{"compound": "ZnGeN2", "space_group": "P21/c", "method": "vdW-DF-cx", "calculated bandgap [eV]": 1.55, "experimental value": "ZnGeN2 (Pna21): band gap 3.2 eV (powder, diffuse reflectance at room temperature)"}
{"compound": "PdPb4", "space_group": "Ccce", "system": "+1% uniaxial strain along [010]", "method": "GGA-PBEsol", "length of lattice vector a [Å]": 6.704, "unit-cell parameter b [Å]": 12.32, "unit cell dimension c [Å]": 6.528, "ρ_calc [g cm⁻³]": 11.52, "mean distance to the closest neighbouring atom [Å]": 2.862, "shortest Pd nearest-neighbour distance [Å]": 2.862}
{"compound": "Bi3Ca", "space_group": "Pm-3m", "method": "WC", "bulk modulus [GPa]": 51}
{"compound": "hexagonal LaCl3", "system": "P = 6 GPa", "method": "PET-OMAD-S (machine-learned potential)", "volume [Å³ per atom]": 23.2}